DFT results

Within optB86b-vdW, α-cobalt orthosilicate is found to have a volume per atom of 10.3 Å^3/atom. Experiment gives it a volume of 10.56 Å³/atom (diffraction). Within r²SCAN, at 300 K with vibrations, pyrite iron(II) disulfide (space group #205) is found to have a volume per atom of 13.3 Å^3/atom. In experiments on FeS2 (Pa-3), the volume is 13.24 Å³/atom (diffraction). Within DFT (PBEsol), orthorhombic tantalum nickel sulfide (space group #63) is found to have a volume per atom of 19.4 Å^3/atom. Within LAK, sodalite-type Ca$_{4}$Al$_{6}$WO$_{16}$ (space group #217) is found to have a volume per atom of 15.3 Å^3/atom. Measurements on it find a volume of 14.85 Å³/atom (diffraction).